Computed values

## RbPbRhF6 [F-43m, cubic], at 6 GPa
WC results
electron band mass: 0.76 m₀

## MgZn5Se2Te4 [P3m1, trigonal], +2.4% biaxial strain in the (0001) plane
hybrid DFT (HSE06) results
electron band mass: 0.15 m₀

## YTaN2O [P4mm, tetragonal]
hybrid DFT (HSE06) results
electron band mass: 0.29 m₀

## MgCu2SiSSe3 [Cm], +0.8% biaxial strain in the (001) plane
MS2 results
electron band mass: 0.18 m₀

## zinc-blende CdSe [F-43m]
mBEEF results
electron band mass: 0.11 m₀
measured: CdSe (F-43m): electron mass = 0.119 m_e (film, doped, 10.5 nm, 4.2 K, cyclotron resonance)

## Cs2LiScCl6 [Fm-3m, cubic]
WC results
remark: doubtful
electron band mass: 2.54 m₀

## C6H6Al2F2O4 [P-1, triclinic]
DFT-LDA results
electron band mass: 1.25 m₀

## AgAuB2S4 [I-4, tetragonal]
DFT (r2SCAN) results
electron band mass: 0.31 m₀

## CsCuF6 [R-3, rhombohedral], +1% biaxial strain in the (10-10) plane
r²SCAN+SOC results
electron band mass: 3.84 m₀

## Cs2AuH5 [I4mm], -2% biaxial strain in the (001) plane
optB88-vdW results
electron band mass: 0.66 m₀

## ZnSb2O6 [C2/m, monoclinic], at 20 GPa
hybrid DFT (HSE06) results
electron band mass: 0.29 m₀

## MgCN2 [R-3m, rhombohedral], -1.5% biaxial strain in the (11-20) plane, other dimensions held
SCAN+rVV10 results
remark: doubtful
electron band mass: 0.93 m₀

## Zn2Sb2O7 [C2/m, monoclinic], +2.4% uniaxial strain along [001]
DFT (r2SCAN) results
electron band mass: 0.29 m₀

## TeSe3O8 [C2, monoclinic]
hybrid DFT (HSE06) results
electron band mass: 0.86 m₀

## Sr3Sc2Cu2O5Se2 [I4/mmm, tetragonal]
DFT (PBEsol) results
electron band mass: 0.29 m₀

## scheelite LuNbO4 [I41/a, tetragonal]
DFT (PBEsol) results
remark: doubtful
electron band mass: 2.12 m₀